Task: estimate the LDA result for a sheet of TlGeF3 (space group P21/m) (2 layers).
Answer: electron affinity 2.84 eV

Q: What does LAK give for a nanosheet of SnMgI6?
A: The electron affinity is 5.15 eV.

Task: estimate the HSE06 result for a sheet of ZrSnS4 (space group P2/m) (1 layer).
Answer: electron affinity 6.06 eV

Q: What does PBE give for a pseudobrookite Ti2MgO5(001) slab (t_film = 10.1 Å)?
A: The electron affinity is 3.91 eV.

Q: What does RPBE give for a ZrHfO4(010) slab (space group Pc) (t_film = 15.9 Å)?
A: The electron affinity is 3.25 eV.

Q: What does HSE06@PBE give for a wurtzite AlSb(11-20) slab (t_film = 8.8 Å)?
A: The electron affinity is 3.54 eV.
As measured, AlSb (zincblende, F-43m) has an electron affinity of 3.65 eV.

Q: What does HSE06@PBE give for a SnS2(110) slab (space group I-42d) (t_film = 6.1 Å)?
A: The electron affinity is 5.14 eV.
In the lab, SnS2 (P-3m1) shows an electron affinity of 4.16 eV (single crystal, 300 K, slight surface contamination, possible band bending, XPS and IPES).

Q: What does PBEsol give for a ZnPbSSe(11-20) slab (space group P3m1) (t_film = 7.9 Å) (remark: doubtful: the cells may differ in a second way, such as a distortion that only some of them made, so their differences needn't come from the stated change)?
A: The electron affinity is 3.87 eV.

Task: estimate the LDA result for a nanosheet of InTe (space group P63/mmc) (1 layer thick).
Answer: electron affinity 4.01 eV

Task: estimate the PBE+D3 result for a nanosheet of romarchite (SnO) (2L).
Answer: electron affinity 3.50 eV
Experiment gives SnO (P4/nmm) an electron affinity of 3.8 eV (printed film about 4 nm thick, UPS).

Q: What does PBE give for a CuCaP(11-20) slab (space group P63/mmc) (t_film = 6.0 Å)?
A: The electron affinity is 3.63 eV.

Task: estimate the PBE0@PBE result for a GeSiO4(100) slab (space group P21) (t_film = 4.4 Å).
Answer: electron affinity 3.16 eV

Task: estimate the PBE result for an Al4P3As(11-20) slab (space group R3m) (t_film = 9.8 Å).
Answer: electron affinity 4.62 eV

Q: What does PBE0@PBE give for a HfSiO4(010) slab (space group Cmmm) (t_film = 13.1 Å)?
A: The electron affinity is 4.65 eV.

Task: estimate the PBE result for P on a lattice site in a sheet of C (1/32 substitution).
Answer: electron affinity 4.21 eV

Task: estimate the PBEsol result for the (100) surface of SnGe2 (space group C2/m) (6.3 Å film, hydrogen-capped).
Answer: electron affinity 3.84 eV

Q: What does PBE0@PBE give for an AlTlPAs(11-20) slab (space group P3m1) (t_film = 8.2 Å)?
A: The electron affinity is 3.61 eV.

Q: What does PBEsol give for a Ga3InAs3Sb(010) slab (space group Cm) (t_film = 4.2 Å)?
A: The electron affinity is 3.71 eV.

Q: What does PBEsol give for a SrLiSb(010) slab (space group Pnma) (t_film = 9.5 Å)?
A: The electron affinity is 1.93 eV.

Q: What does HSE06 give for a nanosheet of WS2 (space group P63/mmc) (1 layer thick)?
A: The electron affinity is 3.64 eV.
Experiment gives WS2 (R3m) an electron affinity of 3.62 eV (film, 1 layer, inverse photoemission with UPS).

Task: estimate the HSE06@PBE result for a nanosheet of MoWS4 (space group Pm) (1 layer thick).
Answer: electron affinity 3.61 eV

Q: What does PBE0@PBE give for a nanosheet of α-GeS (1 layer thick)?
A: The electron affinity is 2.68 eV.
When GeS (Pnma) is measured, the electron affinity is 4.11 eV (photoemission ionisation energy minus band gap).

Task: estimate the r2SCAN result for a LiAsSe2(110) slab (space group C2/m) (t_film = 16.2 Å).
Answer: electron affinity 4.82 eV

Q: What does PBE+D3(BJ) give for a Si atom occupying an As lattice site (site 3 of 3) in a sheet of Ge2AsP (x_Si = 16.7%) (remark: doubtful)?
A: The electron affinity is 4.80 eV.

Task: estimate the PBEsol result for the (001) surface of low cristobalite (SiO2) (t_film = 8.9 Å).
Answer: electron affinity 4.64 eV
Measurements on SiO2 (amorphous) find an electron affinity of 0.9 eV (298 K).

Task: estimate the rev-vdW-DF2 result for a nanosheet of In4TeSeS2 (space group Pm) (1 layer thick) (remark: doubtful).
Answer: electron affinity 4.92 eV

Q: What does PBE+U give for a bronze-phase TiO2(100) slab (t_film = 5.8 Å)?
A: The electron affinity is 4.33 eV.
In experiments on TiO2 (rutile, P42/mnm), the electron affinity is 4 eV.

Q: What does LDA give for a nanosheet of tetradymite-type Sb2SeTe2 (2L)?
A: The electron affinity is 4.68 eV.

Task: estimate the HSE06@PBE result for a wurtzite GaP(10-10) slab (space group P63mc) (t_film = 13.5 Å).
Answer: electron affinity 3.56 eV
As measured, GaP (F-43m) has an electron affinity of 4 eV (300 K).

Task: estimate the PBE+D3(BJ) result for a La4S5O(010) slab (space group Cm) (t_film = 8.6 Å).
Answer: electron affinity 2.03 eV

Q: What does r2SCAN give for a Zn2Mg3O5(001) slab (space group Immm) (t_film = 15.0 Å)?
A: The electron affinity is 2.59 eV.

Task: estimate the r2SCAN result for a cuprite Cu2O(111) slab (t_film = 4.9 Å).
Answer: electron affinity 4.32 eV
In the lab, Cu2O (cuprite, Pn-3m) shows an electron affinity of 3.1 eV (300 K, approximate value).